Computed values

| Formula | Space group | measured | Method | Cell volume per atom [Å3/atom] |
|---|---|---|---|---|
| tetragonal PbHg2F6 | I4/mmm | - | r²SCAN | 15.1 |
| double perovskite Sr2YSbO6 | - | - | r²SCAN | 14.1 |
| monoclinic NaMgBeF5 | C2/c | - | r²SCAN | 11.1 |
| HgTe | F-43m | volume 34.01 Å³/atom (diffraction) | r2SCAN+rVV10 | 34.7 |
| orthorhombic Cs2LiAlAs2 | Ibam | - | r2SCAN+rVV10 | 28.4 |
| trigonal SrCu4Se4 | P-3m1 | - | r²SCAN | 20.1 |
| tetragonal KNaSe | P4/nmm | KNaSe (Pnma): volume 28.00 Å³/atom (diffraction) | r2SCAN+rVV10 | 28.3 |
| hexagonal Zr6PdSb2 | P-62m | - | r²SCAN | 22.0 |